Computed values

Formula & Symmetry & System & Theory & Remark & Computed bandgap [eV] & measured \\
\hline
InSbSe & Pm & - & r²SCAN+D3(BJ) & - & 1.08 & - \\
PbCd2Te3 & Pmn21 & - & SCAN+rVV10 & - & 1.35 & - \\
Zr3NbAg2 & P4/mmm & on the lattice of Zr3NbPd2 & AM05 & - & 0.00 & - \\
ordered KMg0.5Cd0.5P & P-4m2 & - & QSGW & - & 1.97 & - \\
ordered Sc0.5In0.5N & Pmn21 & - & HSEsol & - & 2.46 & - \\
Mg2TiO4 (dimagnesium titanate) & P-3m1 & [1-100]–[0001] shear strain: +4.5% & HSE06 hybrid DFT & - & 6.04 & - \\
ordered Si0.75Ge0.25Cl2 & Pm & - & HSE06+D3 & - & 2.91 & - \\
Mg2C3 (dimagnesium tricarbide) & C2/m & - & HSE06 hybrid DFT & - & 2.31 & - \\
VS (vanadium(II) sulfide) & P-6m2 & lattice fixed to that of TiS & DFT-LDA & - & 0.00 & - \\
AgPSi & R3m & - & HSE06 hybrid DFT & - & 1.39 & - \\
Ag3BiCd2O6 & C2/m & biaxial ε∥ = -2%, (010) plane & HSE06 hybrid DFT & doubtful & 0.87 & - \\
AlCo2Ga2Ir & I4mm & - & HSE06 hybrid DFT & - & 0.00 & - \\
MoN6Ta5 & P-62m & - & BEEF-vdW & - & 0.00 & - \\
InNbV2 & P4/mmm & - & r²SCAN-L & - & 0.00 & - \\
ordered In0.25Al0.75Sb0.5As0.5 & Cm & biaxial ε∥ = -1.6%, (010) plane & r2SCAN meta-GGA & - & 0.46 & - \\
RbIO3 (rubidium iodate) & Pmn21 & - & DSH & - & 4.48 & RbIO3 (R3m): optical gap = 4.0 eV (at an unstated temperature) \\
Pd5Ag3 & Cmmm & +0.8% uniaxial strain along [010] & DFT (PBEsol) & - & 0.00 & - \\
Li2SbSc & P4/mmm & - & OFR2 & - & 0.00 & - \\
Cs3RbC4N4 & Fmm2 & - & HSE06 hybrid DFT & - & 6.55 & - \\
Cd7STe6 & R-3m & - & HSE06 hybrid DFT & - & 0.00 & - \\
CdMn2O6Sn & R3 & - & HSE06 hybrid DFT & - & 2.14 & - \\
La6O4PbSn & Cmmm & - & r2SCAN meta-GGA & - & 0.00 & - \\
B2BaCdO6Sr & Cm & - & WC & - & 3.10 & - \\
AgS4Sn2Y & P2/m & uniaxial strain ∥ [001]: +1% & DD-r²SCANH & - & 1.28 & - \\